Simulation summary

[DFT (r2SCAN)] Hg5MgS4Te2 in P3m1: calculated VBM–CBM gap = 0.0 eV
[MS-PBEl] GaRhV2 in P4/mmm: calculated VBM–CBM gap = 0.0 eV
[hybrid DFT (HSE06)] chalcopyrite-type zinc silicon phosphide, +1.5% biaxial strain in the (001) plane, other dimensions held: calculated VBM–CBM gap = 2.0 eV; vs measured: unstrained ZnSiP2 (I-42d): band gap 2.08 eV (300 K, pseudodirect, reflectance spectra)
[GW (G0W0 from HSE06)] Be2LiNaSb2 in P-3m1, +3.6% uniaxial strain along [11-20], other dimensions held: calculated VBM–CBM gap = 1.4 eV
[DFT-PBEsol] IrRu in I41/amd: calculated VBM–CBM gap = 0.0 eV
[hybrid DFT (HSE06)] PRhS in P213: calculated VBM–CBM gap = 2.3 eV
[hybrid DFT (HSE06)] C3NbSiW in P3m1: calculated VBM–CBM gap = 0.0 eV
[hybrid DFT (HSE06)] InGa3AsSb3 in P3m1: calculated VBM–CBM gap = 0.0 eV
[hybrid DFT (HSE06)] Lu2S3 in R-3: calculated VBM–CBM gap = 3.3 eV; vs measured: Lu2S3 (R-3c): band gap 3.2 eV
[hybrid DFT (HSE06)] CdHgS3Zn in P3m1: calculated VBM–CBM gap = 1.5 eV
[hybrid DFT (HSE06)] Cu3S3SeV in R3m, -0.75% uniaxial strain along [11-20]: calculated VBM–CBM gap = 1.9 eV
[DFT (LDA)] AsCu3Se2Te2 in C2, +1% uniaxial strain along [001]: calculated VBM–CBM gap = 0.0 eV
[DFT-PBEsol] MgAgSb (magnesium silver antimonide) in P63mc: calculated VBM–CBM gap = 0.0 eV; vs measured: MgAgSb (I-4c2): band gap 0.16 eV (estimate from experiment)
[optB88-vdW] HfN6Y4Zr in C2/m: calculated VBM–CBM gap = 0.0 eV
[DFT (r2SCAN)] AgKO2 in Cmcm: calculated VBM–CBM gap = 1.4 eV
[MVS] InK2LuO4 in P2/m: calculated VBM–CBM gap = 3.4 eV
[PBEsol+D3] GaS in Pnnm: calculated VBM–CBM gap = 1.7 eV; vs measured: GaS (layered hexagonal, P63/mmc): band gap 2.52 eV (photoconductivity spectroscopy)
[DFT (r2SCAN)] AsKO5Zr in C2/c: calculated VBM–CBM gap = 3.8 eV
[DFT (LDA)] BiInS2 in P2/c: calculated VBM–CBM gap = 0.0 eV
[DFT-PBEsol] Cs2F4InRb in P2/m: calculated VBM–CBM gap = 3.0 eV
[hybrid DFT (HSE06)] BaN3Ta in Cmcm: calculated VBM–CBM gap = 1.0 eV
[DFT-PBEsol] Al5C3N in P63mc, +3% biaxial strain in the (10-10) plane: calculated VBM–CBM gap = 0.4 eV; vs measured: unstrained Al5C3N (alloy, P63/mmc): band gap 2.2 eV
[HISS] PdPtTi6 in Pm-3: calculated VBM–CBM gap = 0.0 eV
[DD-RSH-CAM] CaTc2O8 in P-3m1: calculated VBM–CBM gap = 6.6 eV